DFT results

TaVO5 (space group Pm), at 20 GPa by DFT (PBE) => average volume per atom 10.8 Å3/atom [experimental value: TaVO5 (Pnma) at ambient pressure: volume 16.19 Å³/atom (diffraction)]